Computed values

With SG4, we obtain for ordered BeSn₀.₅Si₀.₅P₂ (I4̄, tetragonal) a mean electron effective mass of 0.32 m_e.
With GGA-PBEsol, we obtain for CaYPt2 (P4/mmm) (+0.75% uniaxial strain along [001]) a lowest optical phonon at the zone centre (negative if imaginary) of 73.56 cm⁻¹.
Calculations on lanthanum oxyselenide (I4/mmm, tetragonal) ((001) biaxial strain, ε = +1%) with PET-OMat-S (machine-learned potential) yield an energy relative to the unstrained cell of 1.910 meV/atom and a mean in-plane stress, positive in tension of 1.500 GPa.
With r²SCAN, we obtain for AlAg₄ (Immm, orthorhombic) a lowest optical phonon at the zone centre (negative if imaginary) of 57.66 cm⁻¹.
With PET-OMAD-S (machine-learned potential), we obtain for BiSr₂I (R3̄m, rhombohedral) a shear modulus (Hill average) of 12.48 GPa, a Young's modulus (Hill average) of 31.27 GPa, an elastic constant C11 of 43.13 GPa, an elastic constant C12 of 14.89 GPa, an elastic constant C13 of 13.26 GPa and an elastic constant C33 of 26.36 GPa.
With r²SCAN, we obtain for GaMg₂PN₄ (Pmn2₁, orthorhombic) ((001) biaxial strain, ε = +1.6%) a static dielectric constant of 9.2.
Calculations on Sn₃ZrSe₈ (P2/m, monoclinic) with r²SCAN+D3(BJ) yield a density of states within about 0.4 eV of the Fermi level of 0.236 states/eV per atom.
Calculations on Zr2IrPtCu2Al2 (P-4m2) with HSE06 yield a calculated band gap of 0.00 eV.
Calculations on AlInLaGe₂ (P3m1, trigonal) with HSE06 yield a density of states within about 0.2 eV of the Fermi level of 0.295 states/eV per atom.
With GGA-PBEsol, we obtain for In₃ZnPTeSe₃ (P1, triclinic) a calculated band gap of 0.69 eV.
With AM05+U, we obtain for ZnSbO₂I (P2₁/m, monoclinic) a calculated smallest direct gap of 2.273 eV.
Calculations on RhSrBaGe (R3m, rhombohedral) with HISS yield a volume of 35.0 Å³/atom.
With GGA-PBEsol, we obtain for PdBa₂O₄ (Cmmm, orthorhombic) a bulk modulus of 86 GPa.
With r²SCAN, we obtain for WIrCu (P4/nmm) (on the lattice of RuIrCu) a mean distance to the nearest neighbour of 2.555 Å and a mean distance from the W site to its 12 nearest neighbours of 2.745 Å.
With GGA-PBEsol, we obtain for PdRhO₂ (R3̄m, rhombohedral) (under uniaxial strain of -3% in the [112̄0] direction) (remark: without LO-TO splitting) a highest zone-center phonon frequency of 671 cm-1. Measurements on unstrained PdRhO2 (delafossite, R-3m) find a highest zone-centre phonon of 664 cm⁻¹ (A1g, highest of Raman-active modes only, Raman scattering).
With rev-vdW-DF2, we obtain for TiTaCu2 (P-6m2) a density of states within about 0.2 eV of the Fermi level of 1.041 states/eV per atom.
Calculations on CoTiGe₂Si₂ (R3m, rhombohedral) with SevenNet-l3i5 (machine-learned potential) yield a volume of 15.9 Å³/atom.
Calculations on Ag₂ScNaCl₆ (R3, rhombohedral) ((0001) biaxial strain, ε = -0.75%) with r²SCAN+D3(BJ)-ATM yield a mean electronic relative permittivity of 3.437, a long-wavelength refractive index (mean over directions) of 1.854 and a birefringence (extraordinary less ordinary index) of -0.033.
Calculations on Al5P2As2Sb (I-4m2) with LDA yield a formation energy of -0.43 eV/atom.
With PET-MAD-S 1.6+D3(BJ) (machine-learned potential), we obtain for uzonite (tetraarsenic pentasulfide) (under an applied pressure of 4 GPa) a lowest optical phonon at the zone centre (negative if imaginary) of 35.07 cm⁻¹.
Calculations on gallium(III) phosphide (P6̄m2, hexagonal) with GGA-PBEsol yield a formation energy of 0.07 eV/atom. In the lab, GaP (F-43m) shows a formation enthalpy of -103.2 kJ/mol, or -0.5348 eV/atom (298 K, tin solution calorimetry).
Calculations on Na₂H₂ClF₃ (Pm, monoclinic) with r²SCAN yield a mean distance from F to its nearest neighbour of 1.113 Å and a mean distance from Cl to its nearest neighbour of 1.692 Å.
Calculations on AlAuS₂ (I4̄2d, tetragonal) with PET-MAD-S 1.6+D3(BJ) (machine-learned potential) yield a volume of 20.5 Å³/atom.
With LDA, we obtain for ordered In₀.₇₅Ga₀.₂₅Se₀.₅S₀.₅ (Cm, monoclinic) (remark: without LO-TO splitting) a highest zone-center phonon frequency of 291 cm-1.
Calculations on ordered Mg₀.₄Cd₀.₆S₀.₂Se₀.₈ (R3m, rhombohedral) with GGA-PBEsol (remark: doubtful) yield a mean electronic relative permittivity of 6.232 and a long-wavelength refractive index (mean over directions) of 2.496.
Calculations on TiSiC₂ (R3m, rhombohedral) (under an applied pressure of 3 GPa) with PET-OMAD-S (machine-learned potential) yield a volume of 11.5 Å³/atom.
With DD-r²SCANH, we obtain for NiPtTi₂Ge₂ (R3m, rhombohedral) (+2% strain along [0001], no Poisson relaxation) a calculated smallest direct gap of 1.521 eV.
With GGA-PBEsol, we obtain for Ga (Cmcm) a density of states within about 0.2 eV of the Fermi level of 0.355 states/eV per atom and a mean Fermi velocity of 13.86 10⁵ m/s.
Calculations on In₃BP₂Sb₂ (Cm, monoclinic) with OFR2 yield a calculated band gap of 0.00 eV.
With PET-OMAD-S (machine-learned potential), we obtain for ordered Hg₀.₂Cd₀.₈S₀.₂Se₀.₈ (R3m, rhombohedral) (cell parameters taken from HgZn₄SSe₄) a lowest optical phonon at the zone centre (negative if imaginary) of -34.12 cm⁻¹.
With PET-OMat-S (machine-learned potential), we obtain for ZrCa₆O₈ (Fm3̄m, cubic) (remark: without LO-TO splitting) a highest zone-center phonon frequency of 578 cm-1.
Calculations on RuNbP (F4̄3m, cubic) with GGA-PBEsol (remark: doubtful: the gap is so narrow that the bands may be inverted) yield a hole mass (harmonic mean over directions) of 0.624 m_e.